Compound	Space group	System	Functional	Volume per atom [Å^3/atom]	measured
orthorhombic BaNb6O16	Amm2, orthorhombic	-	r2SCAN+rVV10	13.1	-
beta-TeO2	Pbca, orthorhombic	+0.8% [001] uniaxial strain	HSE06+D3	15.8	unstrained TeO2 (Pbca): volume = 15.36 Å³/atom (diffraction)
orthorhombic Ti5Fe	Cmmm, orthorhombic	-	HSE	15.6	-
monoclinic Ag2HgPbS2Te2	C2, monoclinic	-2% [010] uniaxial strain	r²SCAN	29.6	-
cubic CdGa7	Fm-3m, cubic	-	TPSS	18.6	-
tetragonal Cd2OSe	I-42d, tetragonal	external pressure of 4 GPa	N12	20.4	-
trigonal B4P2BiSb	P3m1, trigonal	-	r²SCAN	15.4	-
tetragonal EuHCl	P4/nmm, tetragonal	-1% [110] uniaxial strain	GGA-PBEsol	17.3	-
hexagonal TaAg3Al2	P63/mmc, hexagonal	-	r2SCAN+rVV10+SOC	16.6	-
AgCu3Au3In	P-6m2	at 9 GPa	MACE-MPA-0 (machine-learned potential)	15.4	-
rhombohedral NaInO2	R-3m, rhombohedral	-0.8% [1-100] uniaxial strain	GGA-PBEsol	12.4	-
rhombohedral La2CoAg	R3m, rhombohedral	-	PET-OMat-S (machine-learned potential)	27.5	-